{"compound": "Al4GeO8", "space_group": "C2/m", "system": "(001) surface, 7.6 Å film", "method": "PBEsol", "ionization energy [eV]": 6.66}
{"compound": "hexagonal ScIn3C3(11-20) slab", "space_group": "P-6m2", "system": "5.7 Å film", "method": "r²SCAN", "ionization energy [eV]": 4.51}
{"compound": "monoclinic In2O3", "space_group": "C2/m", "method": "r2SCAN+D3(BJ)", "calculated band gap [eV]": 1.51, "measured": "In2O3 (Ia-3): band gap = 2.6 eV (298 K, indirect)"}
{"compound": "rhombohedral Ga2Al2As3Sb", "space_group": "R3m", "method": "PBE", "remark": "without LO-TO splitting", "highest zone-center phonon frequency [cm-1]": 357}
{"compound": "monoclinic Sc2O3", "space_group": "C2/m", "method": "r²SCAN", "shortest distance between two atoms [Å]": 1.998}
{"compound": "monoclinic Cd2Mg5Zn3Te10", "space_group": "Pm", "method": "SevenNet-l3i5 (machine-learned potential)", "formation energy [eV/atom]": -0.67}
{"compound": "CdSnO3", "space_group": "C2/m", "system": "(100) surface, 5.8 Å film", "method": "PBE", "electron affinity [eV]": 5.97}
{"compound": "HfNbC2", "space_group": "R-3m", "system": "(11-20) surface, 8.0 Å film", "method": "rev-vdW-DF2", "remark": "doubtful: it includes the strain energy of another functional's geometry", "surface energy [J/m2]": 3.65}
{"compound": "rhombohedral Mg2Zn3O5", "space_group": "R3m", "method": "r²SCAN", "remark": "doubtful: it includes the strain energy of another functional's geometry", "formation energy [eV/atom]": -2.14}
{"compound": "tetragonal ScAlN2(110) slab", "space_group": "P4/mmm", "system": "6.4 Å film", "method": "HSEsol", "calculated smallest direct gap [eV]": 2.345}
{"compound": "NaMgF3", "space_group": "Pnma", "system": "(100) surface, 5.5 Å film", "method": "PBE", "calculated band gap [eV]": 5.97}
{"compound": "orthorhombic TiTaSi4(010) slab", "space_group": "Amm2", "system": "3.5 Å film", "method": "PBEsol", "density of states within about 0.2 eV of the Fermi level [states/eV per atom]": 0.983}
{"compound": "monoclinic TlInHfZrO6", "space_group": "Cm", "method": "PBE0@PBE", "calculated band gap [eV]": 4.61}
{"compound": "α-ThSi2-type LaSi2", "space_group": "I41/amd", "system": "neutral La vacancy, 30-atom cell", "method": "PBEsol", "density of states within about 0.4 eV of the Fermi level [states/eV per atom]": 0.479}
{"compound": "FeOCl-type TiNBr", "method": "HSE06", "calculated smallest direct gap [eV]": 1.604}
{"compound": "monoclinic Hf2Zr2TiN5", "space_group": "C2/m", "system": "neutral point defect V_N (next to 2 Hf, 1 Ti and 3 Zr), 30-atom cell, from the pure elements", "method": "PBEsol", "formation energy [eV]": 3.52}
{"compound": "Si", "method": "LDA", "volume [Å³/atom]": 19.8, "measured": "volume = 20.02 Å³/atom (298 K, diffraction)"}
{"compound": "Ti3CN2", "space_group": "I4/mmm", "system": "(001) surface, 6.4 Å film", "method": "RPBE", "density of states within about 0.2 eV of the Fermi level [states/eV per atom]": 0.332}
{"compound": "monoclinic InGa2Sb3", "space_group": "Cm", "method": "PBE", "lattice constant a [Å]": 7.780, "lattice constant b [Å]": 13.48, "lattice constant c [Å]": 4.501}
{"compound": "trigonal WMoS3Te", "space_group": "P3m1", "system": "point defect Cl_S (site 1 of 3), 16.7% Cl", "method": "PBE", "remark": "doubtful", "net spin moment of the cell [μB]": 0.001, "largest spin moment on one atom [μB]": 0.001}
{"compound": "Sb4Se5S", "system": "2D slab", "method": "HSE03", "calculated band gap [eV]": 1.44}
{"compound": "trigonal Mg3STe2(11-20) slab", "space_group": "P-3m1", "system": "4.0 Å film", "method": "PBEsol", "electron affinity [eV]": 3.42}
{"compound": "trigonal Hf2SSe3", "space_group": "P3m1", "system": "neutral point defect S_Se (site 3 of 3), 24-atom cell, from the pure elements", "method": "LDA", "remark": "doubtful: it includes the strain energy of another functional's geometry", "formation energy [eV]": -0.53}
{"compound": "triclinic YTh3P7Cl", "space_group": "P1", "system": "close pair", "method": "PBEsol", "remark": "doubtful: the average over energy may be far from the value at the Fermi level itself, and can even change the other way", "density of states within about 0.4 eV of the Fermi level [states/eV per atom]": 0.133}
{"compound": "In5GaSe6", "system": "2D slab", "method": "PBEsol", "remark": "doubtful: the cell and its end members may not have kept one structure", "energy of mixing from InSe and GaSe as such sheets [meV/atom]": 6.157}
{"compound": "hexagonal RuBr3", "space_group": "P6_3/mcm", "system": "point defect I_Br, 1 in 18", "method": "rev-vdW-DF2", "substitution energy [eV]": 0.27}
{"compound": "monoclinic HfTiGe2Si2(100) slab", "space_group": "C2", "system": "8.7 Å film", "method": "PBE", "density of states within about 0.2 eV of the Fermi level [states/eV per atom]": 0.450}
{"compound": "triclinic Y5In3O12", "space_group": "P1", "method": "PBE0", "calculated band gap [eV]": 5.39}
{"compound": "Pt", "space_group": "Fm-3m", "system": "Li substituting for Pt, 1 in 27", "method": "PBEsol", "density of states within about 0.4 eV of the Fermi level [states/eV per atom]": 1.345}
{"compound": "Ta2W2SSe7", "space_group": "Pm", "method": "PBE+D3(BJ)", "formation energy [eV/atom]": -0.71}
{"compound": "Ti2ZrNbSi8", "space_group": "Cm", "method": "r²SCAN", "density of states within about 0.4 eV of the Fermi level [states/eV per atom]": 0.320, "energy of mixing from TiNbSi4 and TiZrSi4 in the Amm2 structure [meV/atom]": 4.938}
{"compound": "monoclinic BaC2N2S2", "space_group": "C2/c", "system": "neutral point defect V_N, 28-atom cell", "method": "PBEsol", "net spin moment of the cell [μB]": 0.999, "largest spin moment on one atom [μB]": 0.291}